DFT results

Formula	Symmetry	System	Functional	Remark	Result	experimental value
trigonal tungsten molybdenum nitride WMo7N8	P3m1, No. 156	biaxially strained by -3% in the (0001) plane	GGA-PBE	-	a-axis lattice constant 5.572 Å; c-axis length 5.777 Å; ρ 10.34 g/cm3; average nearest-neighbour interatomic distance 2.136 Å; minimum first-shell distance around N 2.121 Å; distance from N to its farthest first-shell neighbor 2.197 Å	-
HfZrO4	I41/a	-1.2% uniaxial strain along [001]	GGA-PBEsol	-	a-axis lattice constant 5.055 Å; c-axis length 10.18 Å; ρ 8.518 g/cm3; average nearest-neighbour interatomic distance 2.065 Å; minimum first-shell distance around Zr 2.082 Å; distance from Zr to its farthest first-shell neighbor 2.082 Å	-
orthorhombic AgNiAl2 intermetallic	Pmm2, No. 25	at 16 gigapascals	r²SCAN	-	a-axis lattice constant 2.730 Å; b-axis length 3.952 Å; c-axis length 4.780 Å; ρ 7.099 g/cm3; average nearest-neighbour interatomic distance 2.506 Å; average distance from the Al site to its 12 nearest neighbors 2.640 Å	-
orthorhombic NbW3 intermetallic	Cmmm, No. 65	biaxially strained by -1.5% in the (001) plane	GGA-PBEsol	-	a-axis lattice constant 3.126 Å; b-axis length 4.422 Å; c-axis length 9.136 Å; ρ 16.95 g/cm3; average nearest-neighbour interatomic distance 2.708 Å; minimum first-shell distance around Nb 2.708 Å	-
cubic molybdenum gallium selenide Mo4GaSe8	F-43m, No. 216	-	GGA-PBEsol	-	a-axis lattice constant 10.12 Å; ρ 6.957 g/cm3; average nearest-neighbour interatomic distance 2.438 Å; minimum first-shell distance around Mo 2.455 Å; distance from Mo to its farthest first-shell neighbor 2.871 Å	a = 10.202 Å (300 K, diffraction)
Sm11Fe4In9	Cmmm	-	GGA-PBE	-	a-axis lattice constant 14.67 Å; b-axis length 21.91 Å; c-axis length 3.784 Å	-
Ti4Si3Ge	Pmmm	-	GGA-PBEsol	-	a-axis lattice constant 3.629 Å; b-axis length 4.213 Å; c-axis length 15.17 Å; ρ 4.987 g/cm3; average nearest-neighbour interatomic distance 2.617 Å; minimum first-shell distance around Si 2.599 Å	-
tetragonal Mn2Na2CS	P4mm, No. 99	-	GGA-PBEsol	-	a-axis lattice constant 3.522 Å; c-axis length 8.615 Å; ρ 3.107 g/cm3; average nearest-neighbour interatomic distance 2.318 Å	-
tetragonal yttrium copper oxide Y2CuO4	I4/mmm, No. 139	at 2 gigapascals	GGA-PBEsol	-	a-axis lattice constant 3.813 Å; c-axis length 11.48 Å; ρ 6.075 g/cm3; average nearest-neighbour interatomic distance 2.085 Å; minimum first-shell distance around Cu 1.906 Å; distance from Cu to its farthest first-shell neighbor 1.906 Å	Y2CuO4 (I4/mmm) at ambient pressure: a = 3.86, c = 11.72 Å (powder, X-ray diffraction)
orthorhombic hafnium vanadium nitride HfVN2	Pmmm, No. 47	biaxially strained by -2.25% in the (001) plane	GGA-PBE	-	a-axis lattice constant 3.029 Å; b-axis length 3.064 Å; c-axis length 4.413 Å; ρ 10.44 g/cm3; average nearest-neighbour interatomic distance 2.154 Å; minimum first-shell distance around N 2.154 Å	-
trigonal W2SSe3	P3m1, No. 156	[1-100] axis strained uniaxially by -1%	PBE+D3(BJ)	-	a-axis lattice constant 3.221 Å; c-axis length 12.63 Å; ρ 9.261 g/cm3; average nearest-neighbour interatomic distance 2.485 Å; minimum first-shell distance around W 2.411 Å; distance from W to its farthest first-shell neighbor 2.536 Å	-
GaAl3P2As2	R3m	-	GGA-PBEsol	-	a-axis lattice constant 3.937 Å; c-axis length 38.57 Å; ρ 3.488 g/cm3; average nearest-neighbour interatomic distance 2.389 Å	-
tetragonal Fe3CoPdNi intermetallic	P4mm, No. 99	-	GGA-PBE	-	a-axis lattice constant 3.001 Å; c-axis length 8.253 Å; ρ 8.746 g/cm3; average nearest-neighbour interatomic distance 2.491 Å	-
trigonal bismuth oxide (Bi2O3)	P-3m1, No. 164	at 1.5 gigapascals	GGA-PBE	-	a-axis lattice constant 3.875 Å; c-axis length 5.998 Å; ρ 9.920 g/cm3; average nearest-neighbour interatomic distance 2.398 Å; minimum first-shell distance around Bi 2.329 Å; distance from Bi to its farthest first-shell neighbor 2.359 Å	Bi2O3 (α (bismite), P21/c) at ambient pressure: density = 9.371 g/cm³ (298 K, X-ray density)
Sn3GeO8	C2/m	-1.5% biaxial strain in the (001) plane	GGA-PBEsol	-	a-axis lattice constant 9.172 Å; b-axis length 6.183 Å; c-axis length 4.799 Å; ρ 6.793 g/cm3; average nearest-neighbour interatomic distance 1.960 Å; minimum first-shell distance around Sn 2.020 Å	-
orthorhombic GaInPAs	Pmm2, No. 25	biaxially strained by -0.5% in the (100) plane	GGA-PBE	-	a-axis lattice constant 4.124 Å; b-axis length 4.117 Å; c-axis length 5.851 Å; ρ 4.855 g/cm3; average nearest-neighbour interatomic distance 2.480 Å; minimum first-shell distance around P 2.435 Å	-
Fe6PtGe	P4/mmm	-1.6% uniaxial strain along [001]	GGA-PBE	-	a-axis lattice constant 3.792 Å; c-axis length 6.922 Å; ρ 10.06 g/cm3; average nearest-neighbour interatomic distance 2.548 Å; minimum first-shell distance around Fe 2.528 Å; distance from Fe to its farthest first-shell neighbor 2.681 Å	-
BiSbSTe2	-	2D sheet	LDA	-	a-axis lattice constant 4.123 Å; average nearest-neighbour interatomic distance 2.887 Å; geometric thickness (center to center of the outermost atoms) 7.135 Å	-
tetragonal strontium rhenium chromium oxide Sr4ReCrO8	P4/mmm, No. 123	-	PBE+U	-	a-axis lattice constant 3.885 Å; c-axis length 13.09 Å	-
CuPt-ordered In2PAs	R3m	at 1 GPa	GGA-PBE	-	a-axis lattice constant 4.268 Å; c-axis length 20.93 Å; ρ 5.063 g/cm3; average nearest-neighbour interatomic distance 2.592 Å; average distance from the In site to its 4 nearest neighbors 2.615 Å	-
trigonal WTaSSe3	P3m1, No. 156	-	PBE+D3(BJ)	-	a-axis lattice constant 3.319 Å; c-axis length 12.55 Å; ρ 8.795 g/cm3; average nearest-neighbour interatomic distance 2.524 Å; minimum first-shell distance around Ta 2.573 Å; distance from Ta to its farthest first-shell neighbor 2.576 Å	-
rhombohedral GeSi9	R3m, No. 160	biaxially strained by -1.5% in the (0001) plane	GGA-PBE	-	a-axis lattice constant 3.828 Å; c-axis length 47.84 Å; ρ 2.670 g/cm3; average nearest-neighbour interatomic distance 2.354 Å; minimum first-shell distance around Ge 2.371 Å; distance from Ge to its farthest first-shell neighbor 2.419 Å	-
tetragonal gallium titanium tantalum oxide GaTiTaO6	P42nm, No. 102	at 2.5 gigapascals	GGA-PBE	-	a-axis lattice constant 4.660 Å; c-axis length 9.044 Å; ρ 6.672 g/cm3; average nearest-neighbour interatomic distance 1.976 Å; minimum first-shell distance around Ta 1.990 Å; distance from Ta to its farthest first-shell neighbor 2.006 Å	-
hafnium ditelluride (HfTe2)	-	2D sheet	GGA-PBE	-	a-axis lattice constant 3.984 Å; average nearest-neighbour interatomic distance 2.901 Å; geometric thickness (center to center of the outermost atoms) 3.535 Å; minimum first-shell distance around Hf 2.901 Å; distance from Hf to its farthest first-shell neighbor 2.901 Å	-
orthorhombic HfLaNO2	I212121, No. 24	-	r²SCAN	-	a-axis lattice constant 5.844 Å; b-axis length 5.848 Å; c-axis length 8.074 Å; ρ 8.747 g/cm3; average nearest-neighbour interatomic distance 2.169 Å; minimum first-shell distance around O 2.107 Å	-
NdNiO3	Pm-3m	at 3 GPa	GGA-PBEsol	-	a-axis lattice constant 3.715 Å; ρ 8.130 g/cm3; average nearest-neighbour interatomic distance 2.011 Å; average distance from the Nd site to its 12 nearest neighbors 2.627 Å	-
tetragonal strontium iron aluminum oxide SrFe2Al2O6	I4cm, No. 108	-	PBE+U	-	a-axis lattice constant 10.01 Å; c-axis length 6.625 Å	-
TiSi2O6	C2	+0.8% biaxial strain in the (001) plane	GGA-PBEsol	-	a-axis lattice constant 9.478 Å; b-axis length 5.005 Å; c-axis length 5.680 Å; ρ 2.466 g/cm3; average nearest-neighbour interatomic distance 1.647 Å; minimum first-shell distance around Si 1.627 Å	-
orthorhombic zirconium iron silicide ZrFe6Si6	Cmmm, No. 65	[1-100] axis strained uniaxially by +1.5%	GGA-PBE	doubtful	a-axis lattice constant 4.876 Å; b-axis length 8.613 Å; c-axis length 7.777 Å; ρ 6.048 g/cm3; average nearest-neighbour interatomic distance 2.424 Å; minimum first-shell distance around Fe 2.399 Å	-
cubic strontium fluoride	Fm-3m, No. 225	-	GGA-PBEsol	-	a-axis lattice constant 5.764 Å; ρ 4.356 g/cm3; average nearest-neighbour interatomic distance 2.496 Å	a = 5.78 Å, density = 4.277 g/cm³ (cubic, single crystal, 300 K)
monoclinic barium calcium antimonide BaCaSb4	Pm, No. 6	-	GGA-PBEsol	-	a-axis lattice constant 4.745 Å; b-axis length 4.318 Å; c-axis length 9.265 Å; ρ 5.966 g/cm3; average nearest-neighbour interatomic distance 3.088 Å; conventional unit cell angle β 103.1 °	-
rhombohedral germanium telluride	-	-	rVV10	-	a-axis lattice constant 4.271 Å; c-axis length 11.14 Å; ρ 5.667 g/cm3; average nearest-neighbour interatomic distance 2.875 Å	a = 4.164, c = 10.69 Å (rhombohedral, 298 K, hexagonal axes), density = 6.2 g/cm³ (approximate)